* wolframite-type GaO₄Ta, point defect Bi_Ta, substitution level 1/8: r2SCAN+rVV10 computed largest Eg near the Fermi energy 2.729 eV, computed energy gap between occupied and unoccupied states 2.729 eV [experimental value: undoped GaO4Ta (P2/c): band gap 4.61 eV (powder, diffuse reflectance)]
* TlSnCl3 (P-1): HSE06 computed largest Eg near the Fermi energy 3.522 eV, computed energy gap between occupied and unoccupied states 3.522 eV